Calculated properties

FeSb2 in Pnnm, -2.25% biaxial strain in the (010) plane / PBEsol / volume per atom: 18.6 Å^3/atom; vs observed: unstrained FeSb2 (Pnnm): volume = 20.32 Å³/atom (diffraction)
thenardite (sodium sulfate) in #70, +1.5% (001) biaxial strain / PBEsol / volume per atom: 13.1 Å^3/atom; vs observed: unstrained Na2SO4 (Fddd): volume = 12.67 Å³/atom (diffraction)
barium aluminum niobate in #225 / PBEsol / volume per atom: 12.5 Å^3/atom
ScGa2Al2N5 in R3m, at 5 GPa / SCAN / volume per atom: 11.3 Å^3/atom
cesium selenide in #62, Pnma symmetry before optimization / PBEsol / volume per atom: 42.7 Å^3/atom
hexagonal Fe3Sn, -0.5% (0001) biaxial strain / PBE / volume per atom: 13.8 Å^3/atom; vs observed: unstrained Fe3Sn (P63/mmc): volume = 13.98 Å³/atom (diffraction)
Ti2Ru3RhAl2 in P4/mmm, -2% biaxial strain in the (001) plane / PBEsol / volume per atom: 13.5 Å^3/atom
hafnium oxide in #137 / LDA / volume per atom: 10.4 Å^3/atom; vs observed: HfO2 (P21/c): volume = 11.53 Å³/atom (diffraction)